PET-OMAD-S (machine-learned potential) gives Hf2As in I4/mmm a bulk modulus B0 of 129 GPa.
DFT (PBEsol) predicts that YLu in P-3m1 ((2,2) superlattice) has a bulk modulus B0 of 46 GPa.
PET-OMAD-S (machine-learned potential) predicts that ZnCN2 (zinc cyanamide) in R-3m has a bulk modulus B0 of 118 GPa.
SevenNet-0 (machine-learned potential) gives LuScCu2Si2 in P-6m2 ((2,2) superlattice) a bulk modulus B0 of 98 GPa.
EAM (force field) predicts that NiPtAu2Ag4 in Pc ((2,2) superlattice) has a bulk modulus B0 of 128 GPa.
PET-OMat-S (machine-learned potential) gives rocksalt scandium nitride a bulk modulus B0 of 196 GPa. Experimentally, ScN (Fm-3m) has a bulk modulus of 221 GPa (powder, synchrotron XRD in a diamond anvil cell to 53.9 GPa).
DFT (LDA) predicts that LiTlBr4 in C2/m has a bulk modulus B0 of 23 GPa.
MACE-MPA-0 (machine-learned potential) predicts that Y10BC in P21/m ((2,2) superlattice) has a bulk modulus B0 of 44 GPa.
PET-OMat-S (machine-learned potential) gives Y3CdN in P4/mmm a bulk modulus B0 of 66 GPa.
EAM (force field) gives PtAuAg2 in R3m a bulk modulus B0 of 133 GPa.
PET-MAD-S 1.6 (machine-learned potential) gives FrKAu2Te2 in P-3m1 a bulk modulus B0 of 32 GPa.
AFQMC gives rock-salt KBr in Fm-3m a bulk modulus B0 of 17 GPa. Experimentally, it has a bulk modulus of 14.64 GPa (NaCl structure, ultrasonic).
DFT (PBEsol) predicts that wurtzite zinc sulfide in P63mc has a bulk modulus B0 of 79 GPa. In the lab, ZnS (P63mc) shows a bulk modulus of 76 GPa (single crystal).
PET-MAD-S 1.6 (machine-learned potential) predicts that HfZrGe4 in C2/m (2 + 2 superlattice) has a bulk modulus B0 of 103 GPa.
EAM (force field) predicts that Pt2Co3Cu3 in R-3m ((1,1) superlattice) has a bulk modulus B0 of 178 GPa.
DFT (PBEsol) gives Mo2Ni3Pt3 in R-3m (1 + 1 superlattice) a bulk modulus B0 of 262 GPa.